Computed values

Calculations on WS3 [Pm-3m] with r2SCAN meta-GGA yield a cell volume per atom of 25.3 Å^3/atom.
With SevenNet-0+D3(BJ) (machine-learned potential), we obtain for Ga2AlInO6 [R3] a cell volume per atom of 10.2 Å^3/atom.
With r2SCAN meta-GGA, we obtain for Ac4O4BrCl3 [I4mm] a cell volume per atom of 22.1 Å^3/atom.
With PET-MAD-S 1.6 (machine-learned potential), we obtain for O3-LiMoO2 a cell volume per atom of 8.9 Å^3/atom.
With revPBE, we obtain for BaSrSbVO6 [Pm] a cell volume per atom of 18.0 Å^3/atom.
Calculations on HfPtS4 [P2/m] with MACE-MPA-0+D3(BJ) (machine-learned potential) yield a cell volume per atom of 19.9 Å^3/atom.
With GGA-PBEsol, we obtain for Sn2GeSi [R3m] a cell volume per atom of 27.7 Å^3/atom.
Calculations on GaInAsBi [P3m1] with DFT-LDA yield a cell volume per atom of 29.0 Å^3/atom.
With GGA-PBEsol, we obtain for SnSi3 [P3m1] a cell volume per atom of 23.3 Å^3/atom.
Calculations on AgCuZn2 [P4/mmm] with GGA-PBE yield a cell volume per atom of 14.6 Å^3/atom.
In the lab, Te (P3121) shows a volume of 33.94 Å³/atom (diffraction). Calculations on Te [C2] with r²SCAN+D3(BJ) yield a cell volume per atom of 34.2 Å^3/atom.
With EAM (force field), we obtain for WMo2 [Cmcm] a cell volume per atom of 15.8 Å^3/atom.
As measured, GeO2 (P3221) has a volume of 13.54 Å³/atom (298 K, diffraction). With SevenNet-l3i5+D3(BJ) (machine-learned potential), we obtain for α-quartz GeO2 [P3221] a cell volume per atom of 13.8 Å^3/atom.
Measurements on BeAl2O4 (Pnma) find a volume of 8.14 Å³/atom (diffraction). Calculations on BeAl2O4 [P21/m] with MACE-MPA-0 (machine-learned potential) yield a cell volume per atom of 10.6 Å^3/atom.
Calculations on Bi4SeS4Te [Cm] with PBE+D3 yield a cell volume per atom of 28.2 Å^3/atom.
Calculations on HfTiN2 [P4/mmm] with GGA-PBEsol yield a cell volume per atom of 10.4 Å^3/atom.
Calculations on FeSb [P63/mmc] with CHGNet 0.3.0 (machine-learned potential) yield a cell volume per atom of 17.7 Å^3/atom.
Calculations on zinc-blende SiGe with GFN1-xTB (tight binding) yield a cell volume per atom of 23.1 Å^3/atom.
Calculations on K2Au8Sn3Ge [Fmm2] with GGA-PBE yield a cell volume per atom of 24.1 Å^3/atom.
With GGA-PBEsol, we obtain for Li2H4O2BrCl [P21/m] a cell volume per atom of 11.5 Å^3/atom.
Calculations on InAl2N3 [Cmc21] with PET-OMAD-S+D3(BJ) (machine-learned potential) yield a cell volume per atom of 11.7 Å^3/atom.
With SevenNet-0+D3(BJ) (machine-learned potential), we obtain for GaAlAs2 [Cm] a cell volume per atom of 22.8 Å^3/atom.
Experiment gives MgSiO3 (R-3) a volume of 8.75 Å³/atom (diffraction). With SevenNet-l3i5 (machine-learned potential), we obtain for akimotoite (MgSiO3) a cell volume per atom of 9.1 Å^3/atom.
Experiment gives CuCo2S4 (Fd-3m) a volume of 15.14 Å³/atom (diffraction). With r2SCAN meta-GGA, we obtain for CuCo2S4 [Fd-3m] a cell volume per atom of 14.9 Å^3/atom.